ordered WTiSe3.5Te0.5 (space group P3m1) by rev-vdW-DF2 => formation enthalpy -0.7 eV atom⁻¹
NiAs-type CrSb (space group P63/mmc), started as Pnma by r²SCAN (remark: doubtful: it includes the strain energy of another functional's geometry) => formation enthalpy -0.1 eV atom⁻¹; vs expt.: formation enthalpy -5.999 kJ/mol (powder, 298 K, high-temperature direct synthesis calorimetry)
W3TaSe3Te5 (space group Pm) by r2SCAN+D3(BJ) => formation enthalpy -0.3 eV atom⁻¹
Fe2AgF6 (space group P42nm) by PBE+U => formation enthalpy -2.3 eV atom⁻¹
Ca2Hg2CTe (space group P-6) by PBEsol (remark: doubtful: it includes the strain energy of another functional's geometry) => formation enthalpy 0.0 eV atom⁻¹
ordered Sr0.5Ba0.5ZrO3 (space group P4/mmm) by PBE => formation enthalpy -3.3 eV atom⁻¹
Fe3CoNi2P3 (space group Amm2) by PET-OMat-S (machine-learned potential) => formation enthalpy -0.5 eV atom⁻¹
Ni9Ga3C (space group P4/mmm) by vdW-DF-cx (remark: doubtful: it includes the strain energy of another functional's geometry) => formation enthalpy -0.2 eV atom⁻¹
Ag2S (space group Pn-3m) by PET-MAD-S 1.6 (machine-learned potential) => formation enthalpy -0.1 eV atom⁻¹; vs expt.: Ag2S (α, orthorhombic, P21/c): formation enthalpy -32.6 kJ/mol (298 K)
AlSe, free-standing 2D crystal by LDA => formation enthalpy -0.7 eV atom⁻¹
MgCuPBr (space group P4/mmm) by PBEsol+D3(BJ) (remark: doubtful: it includes the strain energy of another functional's geometry) => formation enthalpy -0.3 eV atom⁻¹
RhCo (space group R-3m) by LDA (remark: not the ground state) => formation enthalpy 0.1 eV atom⁻¹